{"formula": "LiYF4", "sg": "I41/a", "xc": "PBE0", "remark": "the highest polar mode's", "Γ-point TO mode frequency [1/cm]": 426}
{"formula": "demicheleite-(Br) (bismuth sulfobromide)", "experiment": "formation enthalpy = -168.2 kJ/mol (powder, 298 K, decomposition pressure measurements)", "xc": "SCAN", "ΔHf [eV/atom]": -0.52}
{"formula": "tetragonal TlSe", "sg": "I4/mcm", "experiment": "Debye temperature = 180 K (tetragonal)", "xc": "vdW-DF3-opt2", "longitudinal sound velocity [km s⁻¹]": 2.33, "transverse sound velocity vt [km s⁻¹]": 1.28, "Debye characteristic temperature [K]": 138}
{"formula": "hexagonal Co₂Al₅", "sg": "No. 194", "experiment": "formation enthalpy = -70 kcal/mol (hexagonal)", "xc": "MS2", "ΔHf [eV/atom]": -0.37}
{"formula": "monoclinic K₃CdB₅O₁₀", "sg": "No. 14", "xc": "LDA", "remark": "it relaxed far from the starting structure", "lattice constant a [angstrom]": 7.323, "b [angstrom]": 18.386, "unit cell dimension c [angstrom]": 8.264, "β angle [deg]": 120.21}
{"formula": "3C-silicon carbide", "experiment": "volume = 10.35 Å³/atom (diffraction)", "xc": "HSE06+D3", "atomic volume [Å^3/atom]": 10.1}
{"formula": "alpha-tantalum hemicarbide", "sg": "No. 164", "experiment": "a = 3.091 Å (α, hexagonal)", "xc": "SCAN", "lattice constant a [angstrom]": 3.095, "unit cell dimension c [angstrom]": 4.911}
{"formula": "zincospiroffite (Zn₂Te₃O₈)", "xc": "B3LYP", "remark": "it relaxed far from the starting structure; of the electrons alone, at long wavelengths", "index of refraction": 1.87, "birefringence δ": 0.256}